First-principles data

Formula	Symmetry	System	Theory	Remark	Result	experimental value
monoclinic Mg2 O5 Zn3	Cm	silver-for-zinc substitution (site 3 of 3), 1 in 9	LDA	-	lattice constant a 10.62 Å; lattice constant b 3.215 Å; lattice constant c 7.851 Å; mean distance from the doped site to its 4 nearest neighbours 2.170 Å; change in volume per atom 1.758 %	-
tetragonal Al5 Cu1 Mo1 Ta1	P4/mmm	-	PBEsol	-	lattice constant a 3.781 Å; lattice constant c 8.347 Å	-
monoclinic Co1 Ge2 Pd1	P2$_1$	-	PBEsol	-	lattice constant a 4.763 Å; lattice constant b 4.729 Å; lattice constant c 4.908 Å; density 9.333 g/cm³; mean distance to the nearest neighbour 2.389 Å; β of the conventional cell 90.05 °	-
monoclinic Ge1 Si1	P2/m	carbon-for-germanium substitution (next to 1 Ge and 3 Si), 1 in 12	PBE	-	lattice constant a 6.750 Å; lattice constant b 3.901 Å; lattice constant c 9.535 Å; mean distance from the doped site to its 4 nearest neighbours 2.076 Å; change in volume per atom -5.279 %	-
HfZrS2Se2	P-3m1	-	PBE+D3(BJ)	-	lattice constant a 3.668 Å; lattice constant c 11.82 Å	-
D019 MoRh$_3$	-	-	PBE	-	lattice constant a 5.505 Å; lattice constant c 4.373 Å	a = 5.456, c = 4.35 Å (ε, MgCd3 type)
rhombohedral Al5 Ti2	R$\bar{3}$m	silicon-for-aluminum substitution (site 1 of 3), 20% Si	PBEsol	-	lattice constant a 2.869 Å; lattice constant c 47.06 Å; mean distance from the doped site to its 12 nearest neighbours 2.779 Å; change in volume per atom -2.674 %	-
tetragonal Ni2 Se2 Tl1	I4/mmm	sulfur-for-selenium substitution, 1 in 10	PBEsol	-	lattice constant a 3.797 Å; lattice constant c 13.11 Å; mean distance from the doped site to its 4 nearest neighbours 2.187 Å; change in volume per atom -0.936 %	-
rhombohedral Al1 Mg1	R$\bar{3}$m	-	PBEsol	-	lattice constant a 3.013 Å; lattice constant c 14.58 Å; density 2.228 g/cm³; mean distance to the nearest neighbour 2.989 Å; mean distance from Al to its 12 nearest neighbours 3.001 Å	-
rhombohedral caesium hexafluoroarsenate	R$\bar{3}$	-	r2SCAN	doubtful	lattice constant a 7.656 Å	a = 7.723 Å (single crystal, single-crystal X-ray diffraction)
monoclinic Al6 As7 Ga1	Cm	-	PBE	-	lattice constant a 7.024 Å; lattice constant b 4.055 Å; lattice constant c 23.29 Å	-
monoclinic C6 Nb1 Ta2 Ti3	C2/m	-	PBE	-	lattice constant a 10.32 Å; lattice constant b 3.124 Å; lattice constant c 8.820 Å; density 8.644 g/cm³; mean distance to the nearest neighbour 2.192 Å; β of the conventional cell 115.1 °	-